Calculated properties

crystal; symmetry; case; lab value; method; remark; average volume per atom [Å^3/atom]
cubic CoCuAl2; #225; -; -; hybrid DFT (HSE06); -; 12
tetragonal ordered Mg0.75Zn0.25O; #123; -; -; DFT-PBEsol; -; 9
rhombohedral CdPSe3; #148; -; -; r²SCAN+D3(BJ); -; 25
rhombohedral ZnSnAsSb; #160; -; -; PET-OMat-S (machine-learned potential); -; 29
orthorhombic V9Ti2Re; #65; -; -; hybrid DFT (HSE06); -; 14
anti-Ruddlesden-Popper Ca4Sb2O; -; -; volume 25.53 Å³/atom (diffraction); SCAN; -; 25
orthorhombic NbVN2; #26; -; -; DFT-PBEsol; -; 10
Mg3Cd2O5; R-3m; -; -; DFT-PBEsol; -; 11
orthorhombic Sc2TiO5; #36; -; -; DFT (r2SCAN); -; 12
trigonal MgMn3Se2Te2; #156; at 8 GPa; -; DFT (LDA); doubtful; 19
hexagonal AlZnSn; #186; -; -; DFT (LDA); -; 20
LaCoNiAs2; I-4m2; -; -; DFT (r2SCAN); doubtful: it relaxed to a cell whose proportions differ from the given one's by over 8%; 18
Ta10CoCu; C2/m; -; -; MACE-MPA-0 (machine-learned potential); -; 17
Sn3Ge2Si3; P3m1; at 1 GPa; -; PET-OMat-S (machine-learned potential); -; 26
cubic ordered Zn0.75Cd0.25Sn2; #221; -; -; optB88-vdW; -; 27
cubic Si; #206; -; volume 18.26 Å³/atom (diffraction); LAK; -; 19
trigonal In3GaPAs3; #156; -; -; PBE0; -; 26
CuAl2Se3I; Cm; -; -; SevenNet-0 (machine-learned potential); -; 26
orthorhombic TiB; #63; -; TiB (Pnma): volume 10.67 Å³/atom (diffraction); r²SCAN-L; -; 11
tetragonal Al4SnAs2Se; #121; -; -; hybrid DFT (HSE06); doubtful: two programs disagree under PBEsol; 25
monoclinic BaN2; #15; -; volume 18.39 Å³/atom (295 K, diffraction); AM05; -; 18
rutile MoO2; #136; -; volume 11.02 Å³/atom (diffraction); DFT-PBEsol; -; 11
hexagonal CsY2TlSe4; #187; +0.5% uniaxial strain along [0001]; -; PET-MAD-S 1.6 (machine-learned potential); -; 31
rhombohedral Ga4B3Sb7; #160; -; -; r²SCAN+D3(BJ)-ATM; -; 24
CdScSbTe; R3m; -; -; DFT-PBEsol; -; 34
tetragonal Fe2CoPtNi2; #99; -1.6% biaxial strain in the (110) plane; -; r²SCAN+rVV10; -; 12
Cs2KInCl6; R-3; -; -; Hartree-Fock; -; 37
CaBi; P63/mmc; +1.6% biaxial strain in the (0001) plane; -; hybrid DFT (HSE06); -; 36
rhombohedral KPrS2; #166; -; volume 27.77 Å³/atom (302 K, diffraction); DFT-PBEsol; -; 27
tetragonal YC2; #139; +2% biaxial strain in the (001) plane; unstrained YC2 (I4/mmm): volume 13.95 Å³/atom (diffraction); rev-vdW-DF2; -; 14
NiTi; P21/m; -; volume 13.73 Å³/atom (diffraction); PET-OMat-S (machine-learned potential); -; 14
NbPt; Amm2; +0.5% uniaxial strain along [001]; -; PET-MAD-S 1.6 (machine-learned potential); -; 17